Calculated properties

We ran PBE+D3(BJ) on HfZrS2Se2 (Pm) (+2.4% uniaxial strain along [010], other dimensions held) and found that its elastic strain energy is 5.013 meV atom⁻¹ and its uniaxial stress (+ tensile, − compressive) is 2.927 GPa.
When Mg$_3$ZnSi$_2$O$_8$ (#166) (+2.4% biaxial strain in (0001), no Poisson relaxation) is calculated with PBE, the calculated bandgap energy is 3.0 eV.
When Ru$_7$Pt (#229) is calculated with PBEsol (remark: doubtful), the electronic density of states near the Fermi level (within about 0.2 eV) is 1.884 states/eV per atom.
We ran rVV10 on NbSnS$_4$ (#187) (remark: without LO-TO splitting) and found that its highest-frequency Γ mode without LO–TO splitting is 354 cm-1.
When DyY (#166) is calculated with LDA, the atomic volume is 29 Å^3/atom.
We ran PBE+D3(BJ) on HgTe (mercuric telluride) (#154) and found that its calculated E$_g$ (direct) is 0.604 eV. Experiment gives HgTe (F-43m) a band gap of 0.0 eV (300 K).
We ran PET-OMat-S (machine-learned potential) on WMo$_3$ (#10) (+1.5% uniaxial deformation along [100]) and found that its atomic volume is 16 Å^3/atom.
We ran PBE on Na$_2$NiF$_6$ (#225) and found that its bulk elastic modulus is 28 GPa.
We ran PBEsol on Pb$_3$ZrTi$_2$O$_9$ (#6) (under biaxial strain of +3% in the (010) plane) and found that its maximum first-shell bond length around titanium is 2.339 Å.
When Co$_3$Ni$_5$B$_4$ (#38) (under biaxial strain of -3% in the (001) plane) is calculated with PBEsol, the magnetization M is 0.1 μB/atom.
We ran PET-OMat-S (machine-learned potential) on Rb2MnTe2 (Ibam) and found that its atomic volume is 41 Å^3/atom. Experiment gives it a volume of 39.08 Å³/atom (diffraction).
When TiHfCSi (#160) is calculated with TPSS, the electronic density of states near the Fermi level (within about 0.2 eV) is 0.384 states/eV per atom and the average Fermi velocity is 4.923 10⁵ m/s.
We ran RPBE on Ag$_2$Cu$_2$OS (#35) and found that its calculated bandgap energy is 0.7 eV.
We ran r²SCAN on LaNi2GaSi (I4mm) and found that its atomic volume is 17 Å^3/atom.
We ran SCAN on blue gold (AuIn$_2$) and found that its electronic density of states near the Fermi level (within about 0.2 eV) is 0.293 states/eV per atom and its average Fermi velocity is 12.59 10⁵ m/s.
When Mg4TeSe3 (R3m) is calculated with MACE-MPA-0 (machine-learned potential) (remark: without LO-TO splitting), the highest-frequency Γ mode without LO–TO splitting is 305 cm-1.
We ran LDA on B$_2$NAs (#115) and found that its VRH shear modulus G is 183.8 GPa, its E$_{VRH}$ is 427.8 GPa, its elastic constant C$_{11}$ is 462.0 GPa, its elastic constant C$_{12}$ is 48.39 GPa, its elastic constant C$_{13}$ is 107.4 GPa and its elastic constant C$_{33}$ is 460.4 GPa.
We ran PBE on orthorhombic CaHfO3 (Pnma) (+1.5% biaxial strain in the (100) plane) (remark: doubtful: it includes the strain energy of another functional's geometry) and found that its elastic strain energy is -8.900 meV atom⁻¹.
When PbGe$_5$C$_2$ (#156) (at 8 gigapascals) is calculated with SevenNet-0 (machine-learned potential), the atomic volume is 17 Å^3/atom.
When MoSe3 (P21/m) is calculated with LDA, the softest optical mode frequency at q = 0 (negative if unstable) is 38.42 cm-1.
We ran PET-OMat-S (machine-learned potential) on WMoSi$_4$ (#3) (under biaxial strain of -1% in the (001) plane) and found that its elastic strain energy is 3.998 meV atom⁻¹ and its mean biaxial stress (tension positive) is -4.736 GPa.
We ran GFN1-xTB (tight binding) on an atomically thin sheet of ZrSe$_2$ (zirconium diselenide) and found that its average two-dimensional elastic modulus E$_{2D}$ is 44.38 N/m.
We ran r²SCAN on ZrTi$_3$Si$_2$Ge$_2$ (#25) (at 12 gigapascals) and found that its calculated bandgap energy is 0.0 eV.
We ran rev-vdW-DF2 on ZrSnSe$_4$ (#65) and found that its atomic volume is 28 Å^3/atom.
We ran r²SCAN on SrAl$_2$TiO$_6$ (#155) and found that its atomic volume is 10 Å^3/atom.
When HfZr$_2$N$_3$ (#10) is calculated with r²SCAN, the atomic volume is 12 Å^3/atom.
We ran HSE06@PBE on CsRb3I2Br2 (I4/mmm) and found that its calculated E$_g$ (direct) is 4.747 eV.
When Ca$_3$SeTe$_2$ (#187) is calculated with HSE06@PBE, the calculated bandgap energy is 2.4 eV.
We ran PET-OMat-S+D3(BJ) (machine-learned potential) on rock-salt sodium bromide (#225) (under biaxial strain of +1.2% in the (001) plane) and found that its softest optical mode frequency at q = 0 (negative if unstable) is 133.5 cm-1.
When TaNb$_3$Co$_8$ (#160) (under biaxial strain of -2% in the (0001) plane) is calculated with PBE (remark: doubtful), the magnetization M is 0.0 μB/atom.
When GeZrO$_4$ (#65) is calculated with SevenNet-0 (machine-learned potential), the ΔH$_f$ is -2.4 eV per atom.
We ran PBE+U on Sr$_2$CoCr$_2$O$_6$ (#139) and found that its largest atomic spin magnetic moment is 3.530 μB.